{"compound": "PuO", "space_group": "R-3m", "method": "HSE06 hybrid DFT", "remark": "doubtful: the cells may be in different spin or electronic states, so their differences needn't come from the stated change", "largest spin moment on one atom [μB]": 4.410}
{"compound": "Pb2Zn2SSe3", "space_group": "R3m", "method": "r2SCAN meta-GGA", "electron effective mass [electron masses]": 0.74}
{"compound": "Y2InAlN4", "space_group": "C2/m", "method": "WC", "calculated band gap [eV]": 1.49}
{"compound": "Zn2Hg3S2Te3", "space_group": "Cm", "method": "HSE06 hybrid DFT", "calculated band gap [eV]": 0.27}
{"compound": "VTl2F4", "space_group": "I4/mmm", "system": "-3% biaxial strain in the (110) plane", "method": "HSE06 hybrid DFT", "magnetic moment [μB per atom]": 0.43}
{"compound": "AuRhO2", "space_group": "R-3m", "system": "applied [1-100]–[0001] shear of +1.8%", "method": "mBJ", "onset of strong absorption (10 per μm) [eV]": 1.915, "reflectance at 589 nm [%]": 36.66, "refractive index at 589 nm": 3.791, "extinction coefficient at 589 nm": 0.993, "refractive index at 193 nm": 1.809, "extinction coefficient at 193 nm": 1.039}
{"compound": "Sn5C4O", "space_group": "R-3m", "method": "DFT (PBEsol)", "remark": "without LO-TO splitting", "highest zone-center phonon [cm⁻¹]": 434}
{"compound": "CoNiAl4O8", "space_group": "F-43m", "method": "LDA+U", "remark": "not the ground state", "magnetic moment [μB per atom]": 0.36}
{"compound": "CoNi5", "space_group": "C2/m", "system": "-2% biaxial strain parallel to (001)", "method": "PET-OMat-S (machine-learned potential)", "volume [Å³ per atom]": 10.5}
{"compound": "L12 PdCu3", "system": "uniaxial [110] strain of +1.5%, laterally clamped", "method": "WC", "remark": "doubtful: the k-mesh, or the interpolation on it, may be too coarse", "density of states within about 0.2 eV of the Fermi level [states/eV per atom]": 0.370, "mean Fermi velocity [10⁵ m/s]": 7.003}
{"compound": "BaZnO2", "space_group": "P3121", "system": "-0.8% biaxial strain in the (10-10) plane", "method": "r2SCAN meta-GGA", "volume [Å³ per atom]": 16.7, "expt.": "unstrained BaZnO2 (P3121): volume 16.84 Å³/atom (diffraction)"}
{"compound": "MnSn4", "space_group": "Fmmm", "method": "MACE-MPA-0 (machine-learned potential)", "bulk modulus [GPa]": 40}
{"compound": "Ge3Sn4C5", "space_group": "P3m1", "method": "DFT (PBEsol)", "density of states within about 0.4 eV of the Fermi level [states/eV per atom]": 0.245}
{"compound": "WCo3Si5", "space_group": "I-4m2", "system": "-0.8% biaxial strain parallel to (001)", "method": "HISS+SOC", "calculated band gap [eV]": 0.00}
{"compound": "Zr5Te4", "space_group": "I4/m", "method": "r2SCAN meta-GGA", "volume [Å³ per atom]": 25.4, "expt.": "volume 24.74 Å³/atom (293 K, diffraction)"}
{"compound": "KAlSiO4", "space_group": "I-4", "system": "-1% biaxial strain parallel to (001)", "method": "optB88-vdW", "hole mass (harmonic mean over directions) [m_e]": 2.371}
{"compound": "PdPtNi4B2", "space_group": "Amm2", "system": "+0.8% biaxial strain in the (001) plane", "method": "r2SCAN meta-GGA", "density of states within about 0.2 eV of the Fermi level [states/eV per atom]": 0.629, "energy relative to the unstrained cell [meV/atom]": 1.176, "mean in-plane stress, positive in tension [GPa]": 2.255}
{"compound": "Y2PbSi", "space_group": "Amm2", "method": "HSE12", "calculated band gap [eV]": 0.00}
{"compound": "FePt3", "space_group": "I4/mmm", "system": "+1.5% biaxial (001) strain at constant perpendicular cell length", "method": "r2SCAN+rVV10", "magnetic moment [μB per atom]": 1.08, "expt.": "unstrained FePt3 (disordered fcc, Fm-3m): saturation moment per atom 1 μB (disordered by cold working, low temperature)"}
{"compound": "BAs", "space_group": "P42/mnm", "method": "SevenNet-l3i5 (machine-learned potential)", "volume [Å³ per atom]": 14.2, "expt.": "BAs (F-43m): volume 13.63 Å³/atom (diffraction)"}
{"compound": "MoCu5", "space_group": "Cmmm", "method": "DFT-LDA", "density of states within about 0.2 eV of the Fermi level [states/eV per atom]": 0.527}
{"compound": "Pt10NiPd", "space_group": "Cm", "method": "DFT (PBEsol)", "density of states within about 0.4 eV of the Fermi level [states/eV per atom]": 1.618, "spin polarisation near the Fermi level [%]": -13.42, "largest spin moment on one atom [μB]": 0.851}
{"compound": "Mn3Sn", "space_group": "Pm-3n", "method": "BEEF-vdW", "remark": "not the ground state", "volume [Å³ per atom]": 16.5, "expt.": "Mn3Sn (P63/mmc): volume 15.77 Å³/atom (diffraction)"}
{"compound": "MnPt2Al", "space_group": "Cmmm", "method": "PET-OMat-S (machine-learned potential)", "remark": "not the ground state", "lowest optical phonon at the zone centre (negative if imaginary) [cm⁻¹]": 44.58}
{"compound": "CO2-III", "space_group": "Cmce", "system": "+2.25% biaxial strain in the (010) plane, other dimensions held", "method": "PBEsol+D3", "energy relative to the unstrained cell [meV/atom]": 1.215, "mean in-plane stress, positive in tension [GPa]": 0.624}
{"compound": "ZrRuMnAl", "space_group": "F-43m", "system": "uniaxial [001] strain of +1.6%", "method": "OFR2", "calculated band gap [eV]": 0.00}
{"compound": "CIP", "space_group": "Pmmn", "method": "PET-OMat-S+D3(BJ) (machine-learned potential)", "remark": "without LO-TO splitting", "highest zone-center phonon [cm⁻¹]": 1407}
{"compound": "Gd2HgPtAl8Ge4", "space_group": "C2/m", "method": "r2SCAN meta-GGA", "formation energy [eV per atom]": -0.51}
{"compound": "TiCo4Ge3", "space_group": "I4/mmm", "system": "+2.4% biaxial (001) strain at constant perpendicular cell length", "method": "DFT (PBEsol)", "density of states within about 0.2 eV of the Fermi level [states/eV per atom]": 0.836, "spin polarisation near the Fermi level [%]": -40.96, "largest spin moment on one atom [μB]": 0.811, "energy relative to the unstrained cell [meV/atom]": 15.64, "mean in-plane stress, positive in tension [GPa]": 8.521}
{"compound": "BiFe2AlO6", "space_group": "P4/mmm", "method": "WC", "remark": "doubtful: it includes the strain energy of another functional's geometry", "formation energy [eV per atom]": -1.10}
{"compound": "UMn4Al8", "space_group": "I4/mmm", "method": "HSE06 hybrid DFT", "magnetic moment [μB per atom]": 1.00}
{"compound": "Ga2SbP", "space_group": "Pmc21", "method": "evGW0@r2SCAN", "calculated smallest direct gap [eV]": 1.028}